Computed values

Formula; Symmetry; System; Functional; Remark; Result; observed
trigonal VMoS2Se2; P3m1; +2.4% biaxial strain in the (0001) plane; r2SCAN+rVV10; -; highest spin magnetic moment among all atomic sites 1.076 μ_B; -
hexagonal Sn3CoY5; P63/mcm; -; DFT-PBE; -; highest spin magnetic moment among all atomic sites 0.480 μ_B; -
trigonal Cu2AgMn6O12; P-3; -; DFT (r2SCAN); -; highest spin magnetic moment among all atomic sites 3.620 μ_B; -
triclinic H12CuSnN2O6; P-1; -3% biaxial strain in the (100) plane; rev-vdW-DF2; -; "highest spin magnetic moment among all atomic sites 0.581 μ_B; strain energy per atom 5.218 meV per atom; mean biaxial stress (tension positive) -3.336 GPa"; -
rhombohedral Fe6TeSe5; R3; at 4 GPa; DFT-PBE; -; highest spin magnetic moment among all atomic sites 2.643 μ_B; -
LiMgFeF6; P-31c; -; DFT (r2SCAN); -; highest spin magnetic moment among all atomic sites 4.300 μ_B; -
trigonal Ag2Mn6LiF18; P321; -; PBE+U; -; highest spin magnetic moment among all atomic sites 4.630 μ_B; -
monoclinic CoCd3RbF9; Cc; -; DFT (r2SCAN); -; highest spin magnetic moment among all atomic sites 2.780 μ_B; -
RuFeCTe; Pmn21; -; hybrid DFT (HSE06); not the ground state; highest spin magnetic moment among all atomic sites 2.520 μ_B; -
rhombohedral ordered W0.5Mo0.5Zn6; R-3m; -; PW91; -; highest spin magnetic moment among all atomic sites 0.191 μ_B; -
Li3Ni3TiO8; C2/c; -; PBE+U; -; highest spin magnetic moment among all atomic sites 1.750 μ_B; -
MgMnC2O6; R-3; -; PBE+U; -; highest spin magnetic moment among all atomic sites 4.660 μ_B; -
trigonal CrLaTeO6; P-31c; +2.25% uniaxial strain along [11-20], other dimensions held; DFT-PBEsol; -; "highest spin magnetic moment among all atomic sites 2.696 μ_B; strain energy per atom 4.787 meV per atom; applied uniaxial stress (σ > 0 for tension) 5.497 GPa"; -
rhombohedral Ni3Cu4MnO8; R-3m; -; DFT (r2SCAN); -; highest spin magnetic moment among all atomic sites 4.080 μ_B; -
Mo3VTe8; P-6m2; -3% biaxial strain in the (0001) plane; rev-vdW-DF2; -; "highest spin magnetic moment among all atomic sites 0.754 μ_B; strain energy per atom 21.11 meV per atom; mean biaxial stress (tension positive) -4.498 GPa"; -
cubic iron chromite (FeCr2O4); Fd-3m; -; r2SCAN+rVV10; -; highest spin magnetic moment among all atomic sites 3.219 μ_B; -
Bi2FeAlO6; R3; +2% biaxial strain in the (0001) plane; LAK; not the ground state; highest spin magnetic moment among all atomic sites 4.130 μ_B; -
LiCuFeO2; Pnma; -; DFT (r2SCAN); -; highest spin magnetic moment among all atomic sites 3.610 μ_B; -
K2Zn2Cr2O7; Pnn2; -; DFT (r2SCAN); -; highest spin magnetic moment among all atomic sites 1.890 μ_B; -
TiMnO3; R3c; -; DFT-PBEsol; not the ground state; highest spin magnetic moment among all atomic sites 3.915 μ_B; ordered moment = 3.9 μB (for Mn, 2 K, neutron diffraction)
wolframite nickel tungstate; -; -1% biaxial strain in the (100) plane; DFT-PBE; -; highest spin magnetic moment among all atomic sites 1.547 μ_B; NiWO4 (P2/c): ordered moment = 2.25 μB (for Ni, by neutron diffraction, on a single crystal)
MnTe; I-4m2; at 1.5 GPa; DFT-PBEsol; -; highest spin magnetic moment among all atomic sites 3.977 μ_B; MnTe (NiAs type, P63/mmc) at ambient pressure: ordered moment = 5 μB (for Mn)
VCrCl6; -; sheet, +1% uniaxial strain in its plane, at right angles to a shortest lattice vector; hybrid DFT (HSE06); -; highest spin magnetic moment among all atomic sites 2.955 μ_B; -
orthorhombic Ta2CrRbO7; Pmc21; -; DFT (r2SCAN); -; highest spin magnetic moment among all atomic sites 2.940 μ_B; -
orthorhombic FeMgF4; Cmmm; -2.25% uniaxial strain along [001]; DFT-PBEsol; -; "highest spin magnetic moment among all atomic sites 3.578 μ_B; strain energy per atom 1.935 meV per atom; applied uniaxial stress (σ > 0 for tension) -2.122 GPa"; -
Ca2Ti2MnO8; C2/m; +2% biaxial strain in the (001) plane, other dimensions held; DFT (r2SCAN); -; highest spin magnetic moment among all atomic sites 2.522 μ_B; -
orthorhombic sodium ferrate (Na2FeO4); Cmcm; -; DFT-PBE; -; highest spin magnetic moment among all atomic sites 1.180 μ_B; -
cubic SnMnAg2; Fm-3m; -; DFT-PBE; -; highest spin magnetic moment among all atomic sites 3.936 μ_B; -
hexagonal Mn3Sc2LuO9; P63cm; -; DFT (r2SCAN); -; highest spin magnetic moment among all atomic sites 3.660 μ_B; -
rhombohedral cobalt(II) oxide (CoO); R3m; -2% biaxial strain in the (0001) plane; DFT-PBEsol; -; "highest spin magnetic moment among all atomic sites 1.970 μ_B; mean biaxial stress (tension positive) -4.080 GPa"; unstrained CoO (NaCl type): ordered moment = 3.8 μB (for Co, low temperature, type 2 structure, moment 11.5 deg from [001], neutron diffraction)
NiMnP2S6; -; sheet, +2% uniaxial strain along a shortest lattice vector; DFT-PBE; -; "highest spin magnetic moment among all atomic sites 4.303 μ_B; strain energy per atom 2.320 meV per atom; uniaxial stress as force per unit width (positive for tension) 1.245 N/m"; -
monoclinic MoMnSr2O6; P21/c; -; PBE+U; -; highest spin magnetic moment among all atomic sites 4.570 μ_B; ordered moment = 4.17 μB (for Mn, 1.8 K, neutron powder diffraction)